| compound | space group | experiment | theory | result |
|---|---|---|---|---|
| hcp Ru | P63/mmc | volume = 13.57 Å³/atom (diffraction) | PBE | cell volume per atom 13.8 A^3/atom |
| KTlCl2 | P-3m1 | - | PBEsol | Hill shear modulus 8.10 GPa; polycrystalline Young's modulus (Hill) 21.47 GPa; elastic stiffness constant C11 26.05 GPa; elastic stiffness constant C12 16.20 GPa; elastic stiffness constant C13 15.97 GPa |